Benchmark for Cu3Au-type Ni3Sn

Volume: calculated: r²SCAN 12.54 Å³/atom; SOGGA11 13.92 Å³/atom; GGA-PBEsol 12.43 Å³/atom; HSE 12.5 Å³/atom; DFT-LDA 12.05 Å³/atom; GGA-PBE 13.02 Å³/atom; r2SCAN+SOC 12.54 Å³/atom; r2SCAN+rVV10 12.41 Å³/atom; HISS 12.3 Å³/atom; OFR2 12.44 Å³/atom; PET-MAD-S 1.6 (machine-learned potential) 12.55 Å³/atom; vdW-DF3-opt1 12.52 Å³/atom; MACE-MPA-0 (machine-learned potential) 12.89 Å³/atom; AM05 12.38 Å³/atom | lab: 13.03 Å³/atom (diffraction)
Lattice constant a: calculated: r²SCAN 3.691 Å; GGA-PBE 3.73 Å; GGA-PBEsol 3.678 Å | lab: 3.734 Å (single crystal, single-crystal X-ray diffraction); 3.735 Å (diffraction)